Crystal  Space group  System  experiment  Method  Remark  Result
L12 Fe₃Pt  -  Zn incorporated on the Pt sublattice, 25% Zn  -  DFT (PBEsol)  -  cell parameter a 3.653 Å; mean dopant-site bond length (CN = 12) 2.562 Å; relative variation of the volume per atom -1.638 %
scandium nickel phosphide (Sc₂Ni₁₂P₇)  P6̄  Ta incorporated on the Sc sublattice (15-fold site), 1 in 4  -  r2SCAN meta-GGA  -  cell parameter a 8.924 Å; cell parameter along the c axis 3.547 Å; mean dopant-site bond length (CN = 15) 2.842 Å; relative variation of the volume per atom -0.661 %
Mg2Si2P3As  C2  S substituting for P (site 1 of 2), 6.67% S  -  r2SCAN meta-GGA  -  cell parameter a 11.83 Å; b lattice parameter 5.727 Å; cell parameter along the c axis 5.788 Å; mean dopant-site bond length (CN = 4) 2.459 Å; relative variation of the volume per atom -0.139 %
Fe7Co2  P-3m1  -  -  r2SCAN meta-GGA  -  cell parameter a 4.011 Å; cell parameter along the c axis 7.408 Å; mass density 8.186 g/cm3; average nearest-neighbor distance ⟨dNN⟩ 2.444 Å; separation of the closest pair of atoms 2.434 Å
tin tungsten molybdenum sulfide (Sn₂WMoS₈)  P6̄m2  Cl incorporated on the S sublattice (site 2 of 4), 3.12% Cl  -  r²SCAN+rVV10  -  cell parameter a 3.382 Å; cell parameter along the c axis 24.58 Å; mean dopant-site bond length (CN = 3) 2.539 Å; relative variation of the volume per atom 0.437 %
calcium copper fluoride (CaCuF₅)  P1̄  Eu incorporated on the Ca sublattice, 1 in 4  -  DFT (PBEsol)  not the ground state; doubtful: the cells may be in different spin or electronic states, so their differences needn't come from the stated change  cell parameter a 5.476 Å; b lattice parameter 5.476 Å; cell parameter along the c axis 7.707 Å; relative variation of the volume per atom 1.350 %
indium gallium aluminum antimonide (In₄Ga₃AlSb₈)  Pm  -  -  r2SCAN meta-GGA  -  cell parameter a 7.769 Å; b lattice parameter 4.471 Å; cell parameter along the c axis 14.74 Å
TiIrPt2  P4/mmm  Ni substituting for Pt, 1 in 16  -  r2SCAN meta-GGA  -  cell parameter a 3.846 Å; cell parameter along the c axis 3.950 Å; mean dopant-site bond length (CN = 12) 2.705 Å; relative variation of the volume per atom -0.865 %
theta-aluminum(III) oxide  -  Fe incorporated on the Al sublattice (4-fold site), 1 in 16  -  HSE06 hybrid DFT  -  cell parameter a 11.84 Å; b lattice parameter 2.916 Å; cell parameter along the c axis 5.640 Å; mean dopant-site bond length (CN = 4) 1.857 Å; relative variation of the volume per atom 1.030 %
SmC3O6H3  R3m  -  a = 10.503, c = 4.006 Å (293 K, diffraction)  DFT (PBEsol)  -  cell parameter a 10.53 Å; cell parameter along the c axis 4.009 Å
Ti₈C₅O₃  R3̄m  -  -  r2SCAN meta-GGA  -  cell parameter a 6.073 Å; cell parameter along the c axis 15.02 Å
Cd₂Zn₂SSe₃  Amm2  -  -  r2SCAN meta-GGA  -  cell parameter a 4.086 Å; b lattice parameter 8.228 Å; cell parameter along the c axis 11.79 Å
InSiTe₃  P3̄1m  -  -  r²SCAN+D3(BJ)  -  cell parameter a 7.072 Å; cell parameter along the c axis 7.234 Å
Mg-Hf-Pt compound Mg₂HfPt₃  P3̄m1  -  -  r2SCAN meta-GGA  -  cell parameter a 4.559 Å; cell parameter along the c axis 11.09 Å
Mn-Co-Pt-Ni compound MnCoPtNi  Pmmm  -  -  r2SCAN meta-GGA  -  cell parameter a 3.655 Å; b lattice parameter 3.746 Å; cell parameter along the c axis 3.765 Å
YCo4Ni8  C2/m  -  -  r2SCAN meta-GGA  -  cell parameter a 9.432 Å; b lattice parameter 8.237 Å; cell parameter along the c axis 4.595 Å
germanium-III  -  Cd substitutional (site 1 of 2), 1 in 48  -  r2SCAN meta-GGA  -  cell parameter a 5.982 Å; cell parameter along the c axis 7.098 Å; mean dopant-site bond length (CN = 4) 2.644 Å; relative variation of the volume per atom 0.884 %
rubidium potassium gold phosphide (RbKAuP)  Ama2  S incorporated on the P sublattice, 1 in 8  -  r2SCAN meta-GGA  -  cell parameter a 6.218 Å; b lattice parameter 7.574 Å; cell parameter along the c axis 9.999 Å; mean dopant-site bond length (CN = 2) 2.547 Å; relative variation of the volume per atom -0.994 %
La-Pd-Au compound LaPd₂Au  Pmma  -  -  r2SCAN meta-GGA  -  cell parameter a 5.404 Å; b lattice parameter 4.374 Å; cell parameter along the c axis 6.965 Å; mass density 11.07 g/cm3; average nearest-neighbor distance ⟨dNN⟩ 2.778 Å; separation of the closest pair of atoms 2.702 Å
molybdenum boride (Mo₅B₃)  Fmmm  C incorporated on the B sublattice (10-fold site), 1 in 12  -  r2SCAN meta-GGA  -  cell parameter a 8.291 Å; b lattice parameter 8.295 Å; cell parameter along the c axis 10.88 Å; mean dopant-site bond length (CN = 10) 2.504 Å; relative variation of the volume per atom -0.447 %
1T-stannic selenide  -  Bi incorporated on the Se sublattice, 1 in 18  -  r²SCAN+D3(BJ)  -  cell parameter a 3.840 Å; cell parameter along the c axis 6.234 Å; mean dopant-site bond length (CN = 3) 3.005 Å; relative variation of the volume per atom 0.984 %
yttrium manganese arsenide (Y₆MnAs₂)  P31m  P incorporated on the As sublattice, 1 in 6  -  DFT (PBEsol)  -  cell parameter a 7.770 Å; cell parameter along the c axis 4.101 Å; mean dopant-site bond length (CN = 9) 3.048 Å; relative variation of the volume per atom -0.716 %
zirconium niobium oxide (Zr₃NbO)  R3̄m  N incorporated on the O sublattice, 1 in 7  -  r2SCAN meta-GGA  -  cell parameter a 6.348 Å; cell parameter along the c axis 7.774 Å; mean dopant-site bond length (CN = 6) 2.224 Å; relative variation of the volume per atom 0.111 %
strontium copper hafnium selenide (Sr₂Cu₂HfSe₅)  C2/m  Co incorporated on the Cu sublattice, 16.7% Co  -  HSE06 hybrid DFT  -  cell parameter a 13.58 Å; b lattice parameter 4.035 Å; cell parameter along the c axis 9.687 Å; mean dopant-site bond length (CN = 4) 2.444 Å; relative variation of the volume per atom -0.060 %